Calculated properties

[Stillinger-Weber (force field)] CdHgSSe [P3m1]: volume per atom = 26 Å³/atom
[optB88-vdW] TiO₂ (titanium dioxide) [P6₂22], (101̄0)-plane biaxial strain: -2%: volume per atom = 20 Å³/atom [experimental value: unstrained TiO2 (P42/mnm): volume = 10.41 Å³/atom (diffraction)]